Simulation summary

GGA-PBEsol predicts that Y2TaNbO8 (space group P-1) (2 + 2 superlattice) has a density of 6.652 g/cm³, a mean distance to the nearest neighbour of 1.971 Å, a lattice constant a of 5.099 Å, a lattice constant b of 5.406 Å, a lattice constant c of 10.57 Å and a mean distance from Ta to its 6 nearest neighbours of 2.018 Å.

GGA-PBE gives ordered PdNiSe0.5S0.5Te (space group P3m1) (1/1 superlattice) a density of 7.900 g/cm³, a mean distance to the nearest neighbour of 2.580 Å, a lattice constant a of 3.908 Å, a lattice constant c of 11.07 Å, a mean distance from Se to its 6 nearest neighbours of 2.644 Å and a mean distance from S to its 6 nearest neighbours of 2.617 Å.

PBE+D3(BJ) predicts that MoSeTe (space group P-6m2) has a density of 7.672 g/cm³, a mean distance to the nearest neighbour of 2.625 Å, a lattice constant a of 3.384 Å, a lattice constant c of 13.21 Å and a mean distance from Mo to its 6 nearest neighbours of 2.625 Å.

GGA-PBE gives ordered Al0.5Ga0.5N (space group Pmn21) (4/4 superlattice) a density of 4.623 g/cm³, a mean distance to the nearest neighbour of 1.924 Å, a lattice constant a of 3.163 Å, a lattice constant b of 12.67 Å, a lattice constant c of 4.472 Å and a mean distance from Al to its 4 nearest neighbours of 1.916 Å.

GGA-PBE gives CoNiSi4 (space group P4/nmm) (2/2 superlattice) a density of 4.886 g/cm³, a mean distance to the nearest neighbour of 2.313 Å, a lattice constant a of 3.799 Å, a lattice constant c of 10.83 Å, a mean distance from Ni to its 8 nearest neighbours of 2.346 Å and a mean distance from Co to its 8 nearest neighbours of 2.320 Å.

r²SCAN predicts that Ag3Au3InSn (space group P-6m2) (3/3 superlattice) has a density of 12.72 g/cm³, a mean distance to the nearest neighbour of 2.923 Å, a lattice constant a of 6.059 Å, a lattice constant c of 14.15 Å, a mean distance from Sn to its 12 nearest neighbours of 2.998 Å and a mean distance from In to its 12 nearest neighbours of 2.982 Å.

GGA-PBEsol predicts that Au2Ni2Pd2InGe (space group P3m1) (1 + 1 superlattice) has a density of 12.42 g/cm³, a mean distance to the nearest neighbour of 2.581 Å, a lattice constant a of 2.901 Å, a lattice constant c of 16.73 Å, a mean distance from Ge to its 3 nearest neighbours of 2.335 Å and a mean distance from In to its 3 nearest neighbours of 2.594 Å.

GGA-PBE gives L12 Ni3Ge a density of 9.011 g/cm³, a mean distance to the nearest neighbour of 2.530 Å, a lattice constant a of 3.579 Å and a mean distance from Ge to its 12 nearest neighbours of 2.530 Å. Experiment gives it a = 3.572 Å.